First-principles data

Compound; Space group; Case; Theory; Remark; Result; expt.
tetragonal AgCuHgGeTe4; I-4; -; hybrid DFT (HSE06); doubtful: the gap is so narrow that the bands may be inverted; effective mass of electrons 0.03 m_0; -
trigonal Sc2InGa3N6; P-3m1; -; GAM; -; effective mass of electrons 0.36 m_0; -
trigonal Mg6S5Se; P-3m1; -; DFT (PBEsol); without LO-TO splitting; maximum zone-center phonon frequency (no LO-TO splitting) 385 1/cm; -
tetragonal LuTiGa; P4/nmm; -; MACE-MPA-0 (machine-learned potential); doubtful: it relaxed to a cell whose proportions differ from the given one's by over 8%; incompressibility 83 GPa; -
tetragonal germanium phosphide; -; -; HISS; -; volume per atom 17.4 Å^3/atom; GeP (C2/m): volume 20.75 Å³/atom (90 K, diffraction)
triclinic BaCu2TiTe3Se; P1; -; r²SCAN+D3(BJ)-ATM; without LO-TO splitting; maximum zone-center phonon frequency (no LO-TO splitting) 310 1/cm; -
Sr2NbO4; I4/mmm; -; PBEsol+DMFT; -; "largest long-lived d-shell local moment in the paramagnetic state 0.366 Bohr magnetons; max. d-shell μ_inst 1.492 Bohr magnetons; mass enhancement m*/m 1.402"; -
rhombohedral Ba4MgSe5; R-3m; -; DFT (r2SCAN); without LO-TO splitting; maximum zone-center phonon frequency (no LO-TO splitting) 237 1/cm; -
tetragonal scheelite bismuth vanadate; -; (110) in-plane biaxial strain of -1.5%; r²SCAN+rVV10; -; volume per atom 12.4 Å^3/atom; unstrained BiVO4 (Pbcn): volume 13.51 Å³/atom (diffraction)
infinite-layer CaCuO2; -; uniaxial [100] strain of +2%, laterally clamped; hybrid DFT (HSE06); without LO-TO splitting; maximum zone-center phonon frequency (no LO-TO splitting) 589 1/cm; CaCuO2 (infinite-layer, P4/mmm): highest zone-centre phonon 573 cm⁻¹ (film, 300 K, infrared reflectivity)
rhombohedral ordered In0.25Ga0.75P0.75As0.25; R3m; (0001) in-plane biaxial strain of -1%; rVV10; -; volume per atom 22.9 Å^3/atom; -
cubic YZr3N4; Pm-3m; -; DFT (r2SCAN); -; "lattice constant a 4.654 angstrom; density 6.894 g/cm^3; ⟨dNN⟩ 2.327 angstrom"; -
cubic ordered Y3Al0.5Ga0.5N; Fm-3m; +6.75% [110]/[001] shear strain; DFT-LDA; -; "DOS within ~0.2 eV of EF 0.365 states/eV per atom; elastic strain energy 19.15 meV per atom; shearing stress (τ) 4.468 GPa"; -
rhombohedral ordered Mg0.5Cd0.5CN2; R-3m; SL with (m, n) = (1, 1); vdW-DF; -; volume per atom 12.9 Å^3/atom; -
cubic MnCoNiMg; F-43m; -; hybrid DFT (HSE06); doubtful; formation enthalpy -0.13 eV/atom; -
monoclinic SnTaNbO6; Cm; (001) in-plane biaxial strain of +1%; hybrid DFT (HSE06); -; calculated Eg 3.28 eV; -
Ge2Bi2S2Te3; R3m; -; hybrid DFT (HSE06); -; calculated Eg 0.77 eV; -
tetragonal YRhSi; P4/nmm; -; DFT (PBEsol); -; incompressibility 118 GPa; -
Na3Au3H4F2; Cm; -; hybrid DFT (HSE06); -; calculated Eg 2.90 eV; -
cubic ZrCuPdAl; F-43m; -; DFT (PBEsol); -; volume per atom 15.5 Å^3/atom; -
cubic Y2Sc6C; Fm-3m; same cell size and shape as Y2Sc6O; DFT (PBEsol); -; intrinsic resistivity at 300 K 92.7 μΩ·cm; -
cubic ordered Mn3In0.5Ga0.5C; Fm-3m; ε_[001] = -2%, uniaxial; PET-OMat-S (machine-learned potential); -; "elastic strain energy 3.223 meV per atom; uniaxial tensile stress (negative in compression) -4.764 GPa"; -
CaAuAg3; I4mm; -; DFT-LDA; doubtful: it includes the strain energy of another functional's geometry; formation enthalpy -0.22 eV/atom; -
tetragonal ordered BaS0.5Te0.5; P4/mmm; -; MS2; -; calculated minimum direct band gap 2.008 eV; -
trigonal InAuNiSn; P3m1; (11-20) in-plane biaxial strain of -0.75%; optB88-vdW; -; "DOS within ~0.2 eV of EF 0.531 states/eV per atom; ⟨vF⟩ 7.350 10⁵ m/s; average in-plane stress (tensile positive) -0.783 GPa"; -
cubic Ni3Zn; Pm-3m; same cell size and shape as Ni3Al; DFT (PBEsol); -; net magnetization 0.31 Bohr magnetons per atom; -
Ag2ZnSnS3Te; Cm; -; DFT (PBEsol); -; formation enthalpy -0.31 eV/atom; -
tetragonal WPt; P4/nmm; -; MS-PBEl; -; volume per atom 15.3 Å^3/atom; -
cubic MoNiAl2; Fm-3m; (001) in-plane biaxial strain of +2%; AM05; -; volume per atom 13.5 Å^3/atom; -
rhombohedral Sr2SI2; R-3m; -; vdW-DF-cx; -; formation enthalpy -2.27 eV/atom; -
tetragonal LuZrTi2P2; I4mm; (001) in-plane biaxial strain of +1.5%; DFT-LDA; -; volume per atom 16.5 Å^3/atom; -
niobium gallium carbide MAX phase; -; (10-10) in-plane biaxial strain of +1.6%; DFT (PBEsol); -; volume per atom 14.5 Å^3/atom; -